First-principles data

rock-salt ZrC (Fm-3m) | r2SCAN | lattice constant a: 4.712 Å; vs measured: a = 4.7 Å
α-titanium aluminium carbide 312 | vdW-DF-cx | elastic constant C33: 306 GPa | elastic constant C44: 125 GPa | elastic constant C66: 145 GPa
alpha-PbAlO(BO<sub>3</sub>) | PBE0, Reuss's bound, as under hydrostatic pressure | bulk modulus: 75 GPa
lacunar spinel AlV<sub>4</sub>S<sub>8</sub> (F-43m, no. 216) | r2SCAN+rVV10 | cohesive energy: 4.93 eV per atom
zinc blende gallium(III) antimonide | PBEsol | formation energy: -0.12 eV/atom; vs measured: formation enthalpy = -41.9 kJ/mol
α-Ta2C (P-3m1) | HSE06+D3 | volume: 13.3 Å³/atom; vs measured: volume = 13.77 Å³/atom (293 K, diffraction)
tetragonal bismuth(III) oxychloride (P4/nmm, no. 129), on the r2SCAN+rVV10 structure | B3LYP (remark: it relaxed far from the starting structure) | calculated band gap: 4.04 eV; vs measured: band gap = 3.19 eV
alpha-anhydrous cadmium sulfate (Pmn2<sub>1</sub>, no. 31) | optB88-vdW | calculated least direct gap: 3.46 eV
triclinic zinc molybdenum oxide | revPBE | static dielectric constant: 9.7; vs measured: static permittivity = 8.67 (ceramic, microwave frequency)
cubic CuAl<sub>2</sub>O<sub>4</sub> (copper(II) aluminate) (Fd-3m, no. 227), on the r2SCAN structure | RPA | formation energy: -2.59 eV/atom; vs measured: formation enthalpy = -1823 kJ/mol (298 K)
orthorhombic Pb<sub>4</sub>V<sub>2</sub>O<sub>4</sub>(Se<sub>2</sub>O<sub>5</sub>)(SeO<sub>3</sub>)<sub>4</sub> (Fdd2, no. 43) | MS2 | formation energy: -1.27 eV/atom
tetragonal Pb<sub>2</sub>MnO<sub>4</sub> (P-42<sub>1</sub>c, no. 114) | HSE06 | formation energy: -1.34 eV/atom